r²SCAN gives the (11-20) surface plane of hexagonal TaP (P-6m2, hexagonal) a surface energy σ of 2.7 J/m2.
r2SCAN+rVV10 predicts that the (0001) surface plane of rhombohedral HgAsP (R3m, rhombohedral) has a surface energy σ of 0.2 J/m2.
LDA predicts that hexagonal Hf3VB8 (P6/mmm, hexagonal) has a net magnetic moment μ of 0.0 Bohr magnetons per atom.
PBEsol predicts that trigonal Na2Li2Cu3Ge2C6 (P-3m1, trigonal) has a shear modulus of 38 GPa and a tensile modulus of 97 GPa.
r2SCAN+rVV10 predicts that tetragonal MgHgSi2As4 (I-4, tetragonal) has a net magnetic moment μ of 0.0 Bohr magnetons per atom.
Boltzmann equation in r2SCAN predicts that monoclinic La3SbO3 (C2/c, monoclinic) (temperature: 300) has a r2SCAN average phonon linewidth-to-frequency ratio at room temperature of 1.8 % and a relative coherence contribution to the lattice thermal conductivity at room temperature (r2SCAN) of 10 %.
r²SCAN predicts that orthorhombic Fe5Ir3 (Cmmm, orthorhombic) has a largest local moment of 3.28 μB, a saturation magnetization of 2.04 T, a magnitude of the spin polarization at the Fermi level of 37 % and an E(lowest non-FM order) − E(FM) of 115 meV per magnetic atom.
r2SCAN+rVV10 predicts that trigonal Mg3CdPo4 (P-3m1, trigonal) has a net magnetic moment μ of 0.0 Bohr magnetons per atom.
r²SCAN gives tetragonal Ti3Pd5 (P4/mmm, tetragonal) a net magnetic moment μ of 0.0 Bohr magnetons per atom.
r2SCANh predicts that tetragonal ZnTa2O6 (P4_22_12, tetragonal) has a net magnetic moment μ of 0.0 Bohr magnetons per atom.
HSE06 gives Ruddlesden-Popper Ba2SnO4 (I4/mmm, tetragonal) a mean atomic volume of 16 Å3/atom. In experiments on Ba2SnO4 (I4/mmm), the volume is 16.17 Å³/atom (diffraction).
r2SCAN, intrinsic part, bands filled at 300 K gives HfTa2C2 (R-3m) a spin Hall conductivity (r2SCAN) of -841 ħ/e S/cm and a SHC for spin along the spin-current direction (r2SCAN) of 22 ħ/e S/cm.
HSE06 predicts that tetragonal TlBiO2 (P4mm, tetragonal) has a computed smallest direct band-gap energy Eg,dir of 2.58 eV.
r²SCAN gives monoclinic CsAsP2O7 (C2, monoclinic) a net magnetic moment μ of 0.0 Bohr magnetons per atom.
r²SCAN gives cubic perovskite RbTaO3 an E_form of -2.8 eV/atom.
r²SCAN gives orthorhombic Y2Se3 (Immm, orthorhombic) (no spin) a mean atomic volume of 29 Å3/atom.
r2SCAN+rVV10 gives tetragonal AgMg2GaSe4 (I-42m, tetragonal) a κ_lat along the a axis at room temperature from the phonon Boltzmann equation in r2SCAN of 2.44 W/m·K, a lattice thermal cond. κ_latt ∥ b (T = 300 K, r2SCAN, Boltzmann eq.) of 2.44 W/m·K, a c-axis lattice thermal conductivity at room temperature from the Boltzmann transport equation with r2SCAN of 2.27 W/m·K, a phonon mean free path at 50% cumulative lattice thermal conductivity at room temperature (BTE, r2SCAN) of 55.9 nm, an isotopically pure average lattice thermal conductivity at room temperature (r2SCAN, BTE) of 2.42 W/m·K and a four-phonon scattering rate of heat-carrying phonons normalized to their total rate at room temperature (Boltzmann equation, r2SCAN functional) of 24.8 %.
PBE0 predicts that tetragonal BaSr7Ga4Nb4O24 (P-4, tetragonal) has a high-frequency dielectric constant of 4.17, a lowest optical phonon frequency ω_opt(Γ) of -14 cm-1 and a highest Γ-point phonon frequency including LO–TO splitting of 850 cm-1.
PBE0 gives LuCdF5 (C2/c) (remark: without LO-TO splitting) a highest-frequency Γ mode without LO–TO splitting of 535 cm-1.
r2SCAN, for the best-conducting or the mean polarisation gives tetragonal Li3MgSi4 (P4_1, tetragonal) (remark: above a zero of ε1 at 0.87 eV that is too damped to count) an energy of the lowest-lying plasmon mode for the most conducting or the mean polarization of 15.52 eV.
derived from displacements and Berry phases for the dielectric response (r2SCAN) predicts that NdGdO3 (Pna21) has a mean polar phonon frequency of 152 cm-1.
r²SCAN predicts that the (100) surface plane of tetragonal Y2TaIr2PtSb3 (I-4m2, tetragonal) has a surface energy σ of 1.5 J/m2.
r²SCAN gives rhombohedral NaCa3Zr4N8 (R-3m, rhombohedral) (remark: the magnetic order is undecided) a largest local moment of 0.12 μB, a saturation magnetization of 0.04 T and a magnitude of the spin polarization at the Fermi level of 49 %.
r²SCAN predicts that the (10-1) surface plane of triclinic Pb3CrO6 (P-1, triclinic) (no spin) has a surface energy σ of 0.2 J/m2.
the Boltzmann equation for a metal (r2SCAN, scaled by Ziman's formula, with PBEsol's spin-orbit correction) predicts that tetragonal TaW3N (P4/nmm, tetragonal) (spin-orbit: if heavy) has a phonon contribution to the electrical resistivity at 77 K (Ziman formula) of 2.42 uOhm cm.
HSE06 gives Mg3As2I12 (P622) a computed electronic band gap of 3.6 eV.
r2SCAN+rVV10 gives BiGa2Ge4SbTe12 (P1) an E_form of -0.2 eV/atom.
r²SCAN predicts that L12 Mg3Sn has a net magnetic moment μ of 0.0 Bohr magnetons per atom.
r2SCAN+D4 predicts that monoclinic AuSe (P2_1/c, monoclinic) has a crystal density of 10.14 g cm⁻³ and a DOS at EF of 0.107 per eV per atom.
r²SCAN predicts that the (101) surface plane of monoclinic LiSrAlSb2 (P2/m, monoclinic) has a surface energy σ of 0.5 J/m2.
r2SCAN+U predicts that monoclinic KFePtO4 (P2/m, monoclinic) has a crystal density of 5.80 g cm⁻³ and an E_compound − E_competing phases of -4 meV atom⁻¹.
r2SCAN+rVV10 predicts that LiIn2Al3S8 (Imm2) has a shear modulus of 33 GPa and a tensile modulus of 86 GPa.